First-principles data

According to WC, RbC2N2Br [C2/m] (biaxial ε_∥ = -0.75%, (001) plane) has a V/N of 28.9 Å³/atom. At the rVV10 level, Cu2Bi2O2SSe [P4mm] shows a V/N of 17.5 Å³/atom. According to TPSS, RhCu [Pm-3m] has a V/N of 12.8 Å³/atom. At the PBEsol level, ordered Hf1.5Ti0.5Rh [P4mm] shows a V/N of 17.4 Å³/atom. According to r2SCAN, LaNiCuSi2 [I-4m2] has a V/N of 16.6 Å³/atom. At the vdW-DF2 level, Ca2In2S5 [P-3m1] (biaxial ε_∥ = +0.8%, (0001) plane) shows a V/N of 27.5 Å³/atom. At the GFN1-xTB (tight binding) level, B5N4Sb [I-4] shows a V/N of 7.9 Å³/atom. According to HSE06, Mg6NPSb2 [Fm-3m] has a V/N of 19.3 Å³/atom. At the WC level, MnCu [P4/mmm] shows a V/N of 12.0 Å³/atom. At the r2SCAN level, CdMgZnSSe2 [Cc] shows a V/N of 24.7 Å³/atom. According to r2SCAN, ordered Mg0.75Cd0.25 [Pm-3m] has a V/N of 21.6 Å³/atom. According to PBEsol, Ti8PbGe3 [Imm2] has a V/N of 16.0 Å³/atom. According to PET-OMAD-S (machine-learned potential), rhombohedral germanium(II) telluride (biaxial ε_∥ = -0.8%, (10-10) plane) has a V/N of 25.9 Å³/atom. In experiments on unstrained GeTe (Fm-3m), the volume is 27.16 Å³/atom (diffraction). At the HISS level, LaCu2Ga3 [P6/mmm] (biaxial ε_∥ = +0.8%, (10-10) plane) shows a V/N of 17.6 Å³/atom. According to r2SCAN+SOC, B3P2N [P3m1] has a V/N of 9.8 Å³/atom. According to MACE-MPA-0 (machine-learned potential), ordered CuIn0.5Ga0.5 [P4/mmm] has a V/N of 16.0 Å³/atom.